Calculated properties

PBEsol run on TaHS in P-3m1 finished: volume per atom = 13.5 Å3/atom
DD-r2SCANH with spin-orbit coupling run on barium tellurite in R3m finished: calculated VBM–CBM gap = 2.77 eV [experiment: BaTeO3 (P21/m): optical gap 3.8 eV (from a Tauc plot for direct transitions, at an unstated temperature, by diffuse reflectance, on a powder)]
r2SCAN run on CsBiRe2O9 in P-1 (remark: without LO-TO splitting) finished: highest optical phonon frequency at Γ = 1005 cm-1
r2SCAN run on TaSn2 in Fddd finished: theoretical density = 10.36 g/cc, energy relative to competing phases = 47 meV atom⁻¹, crystal binding energy relative to isolated atoms = 4.82 eV/atom, density of states at the Fermi level = 0.51 per eV per atom
r2SCAN run on Zr6N in R-3 finished: volume per atom = 20.6 Å3/atom
an independent-particle absorption spectrum (r2SCAN+rVV10, shifted to HSE06's gap) run on potassium pentasulfide in P2_12_12_1 finished: high-frequency dielectric constant ε∞ in the independent-particle approximation = 4.57, static birefringence Δn (IPA) = 0.096, zero-frequency IPA refractive index n(0) = 2.14, polarization anisotropy of the absorption onset = 0.06 eV, calculated absorption onset relative to the band gap = 0.13 eV
HSE06 run on Na3AlAs2 in Ibam finished: calculated lowest direct bandgap = 1.82 eV
r2SCAN+D4 run on Sb2O2(SO4) in P2_12_12 finished: net spin moment = 0.00 μB per atom